First-principles data

Crystal  Space group  measured  Theory  Remark  Result
MnGeSi2N5  P-1  -  r2SCAN  -  average volume per atom 11.1 Å³/atom
Cu3(AsO4)2  P-1  Cu3(AsO4)2 (P21/c): volume = 11.85 Å³/atom (diffraction)  r2SCAN+U  -  average volume per atom 11.8 Å³/atom
TaNb4Fe4Ge4  I4/m  -  r2SCAN  -  D_calc 9.02 g/cm3; energy relative to competing phases 15 meV/atom; cohesive energy (E_coh) 5.58 eV atom⁻¹; total DOS at the Fermi energy 0.42 per eV per atom
Ba(BF4)F  P21  -  r2SCAN  -  calculated smallest direct band-gap energy E_g,dir 8.80 eV
Cs2K2LiInSn3  Cc  -  HSE06  -  calculated smallest direct band-gap energy E_g,dir 1.25 eV; calculated energy gap including spin-orbit interaction 1.19 eV
Ca2PtIrF8  C2/m  -  HSE06  -  average volume per atom 14.7 Å³/atom
HfMn3Co4  Im-3m  -  r2SCAN  -  average volume per atom 12.6 Å³/atom
Sc4Pt4BiSb3 (221)  P-43m  -  r2SCAN  may be polar  surface energy σ 1.45 J/m^2
Fe2AlCrO6  Pna2_1  -  r2SCAN+U  -  bulk modulus B 197 GPa
Rb2SrBeH6  C2/m  -  r2SCAN  -  calculated E_g 3.77 eV
CrO2  I-42d  CrO2 (P42/mnm): formation enthalpy = -139 kcal/mol (298 K)  r2SCAN+U  -  formation energy from the elements -1.80 eV atom⁻¹
CuPtS2  P2/m  -  r2SCAN+rVV10  -  average volume per atom 17.5 Å³/atom